DFT results

Formula  Symmetry  System  Theory  Remark  Result  experimental value
RhRb₃O₄  I4/mmm, #139  -2% [100] uniaxial strain  HSE06  -  largest on-site spin moment 0.919 μ_B  -
Co6NiTa2Si2  P3m1  -  r2SCAN+rVV10  -  DOS within ~0.4 eV of E_F 0.817 states/eV per atom  -
Fe3Ni  R-3m  -  PBEsol+DMFT  -  largest persistent d-electron local moment in the paramagnet 2.046 μ_B; largest unscreened (instantaneous) d-shell local moment 2.485 μ_B  -
Al₅N₃PAs  Imm2, #44  -0.5% isotropic strain within the (010) plane  r2SCAN  -  mean atomic volume 14.0 Å3/atom  -
alpha-V₂Mg₂O₇  P2₁/c, #14  -1% [010] uniaxial strain  HSE06  -  unit cell dimension a 6.630 Å; cell parameter along the b axis 8.307 Å; c-axis length 9.504 Å; crystallographic density D_x 3.393 g cm⁻³; nearest-neighbor distance averaged over all atoms 1.746 Å; distance from magnesium to the closest atom in its first coordination shell 2.012 Å  V2Mg2O7 (P21/c): a = 6.599, b = 8.406, c = 9.472 Å (diffraction, on the paper's own axes); unstrained V2Mg2O7 (triclinic, P-1): density 3.26 g/cm³ (calculated from unit cell, X-ray)
Ni₃Pd₂Co₂  C2/m, #12  -  EAM (force field)  -  bulk modulus K 160 GPa  -
Zn₃Mg₂S₂Te₃  R3m, #160  -1% [11̄00] uniaxial strain  r2SCAN  -  m_e* 0.23 m_0  -
BiLuLa₃Sb₃  Amm2, #38  (001) plane strained biaxially by +1.5%, remaining dimensions unchanged  PBEsol  -  DOS within ~0.2 eV of E_F 0.148 states/eV per atom; elastic strain energy 5.739 meV per atom; average in-plane stress (tensile positive) 1.901 GPa  -
AgLi₂F₃  P3̄m1, #164  -  PBEsol0  -  computed E_g (direct) 5.040 eV  -
SnCdPb₂Te₄  R3m, #160  -1.5% [0001] uniaxial strain  GW (G0W0 from PBE)  -  computed E_g (direct) 0.810 eV  -
V₂Ba₃O₈  R3̄m, #166  +2% isotropic strain within the (0001) plane  PBEsol  -  m_h* (harmonic average over directions) 2.243 m_0; elastic strain energy 4.137 meV per atom; average in-plane stress (tensile positive) 2.291 GPa  -
ZnZrMg  P4/nmm, #129  shear strain of +1.5% between the [100] and [001] directions  BLYP  -  DOS within ~0.2 eV of E_F 0.622 states/eV per atom; elastic strain energy 0.613 meV per atom; shear stress 0.621 GPa  -
paramontroseite VO₂  -  +2% [001] uniaxial strain  LDA  -  net magnetization 0.33 μB/atom  -
ZnCd₇S₆Se₂  P3m1, #156  -  Stillinger-Weber (force field)  -  lowest optical-branch frequency at the BZ center (negative for an imaginary mode) 32.36 cm⁻¹  -
SnMg₃Se₂Te₂  R3m, #160  -  PBEsol  doubtful: the gap is so narrow that the bands may be inverted  m_e* 0.23 m_0  -
Ni₈Pt₂FeMn₅  P1̄, #2  -3% isotropic strain within the (001) plane  HSEsol  -  DOS within ~0.4 eV of E_F 0.332 states/eV per atom; spin polarization near E_F -36.49 %; largest on-site spin moment 3.857 μ_B  -
MnAgCu2  R-3m  -  r2SCAN  -  mean atomic volume 13.9 Å3/atom  -
TaAlPb₂O₆  Fm3̄m, #225  -  r2SCAN  -  m_e* 0.28 m_0  -
AlScRb₂F₄Cl₄  I4/mmm, #139  -  HSE06  -  computed electronic band gap 6.10 eV  -
Ni2SiO4  Fd-3m  at 10 GPa  PBEsol+SOC  -  net magnetization 0.57 μB/atom  -
Fr₃HCl₂  P3̄m1, #164  -  r2SCAN  -  m_e* 0.44 m_0  -
Al2Te2ClBr  Cm  -  r2SCAN+rVV10+SOC  -  m_h* (harmonic average over directions) 0.518 m_0  -
Co₅VNb₄  P4/mmm, #123  -  RPA@r2SCAN  -  enthalpy of formation -0.03 eV/atom  -
CoRu₇  Fm3̄m, #225  +0.8% isotropic strain within the (001) plane  HSE12  -  DOS within ~0.2 eV of E_F 0.730 states/eV per atom; elastic strain energy 3.135 meV per atom; average in-plane stress (tensile positive) 4.766 GPa  -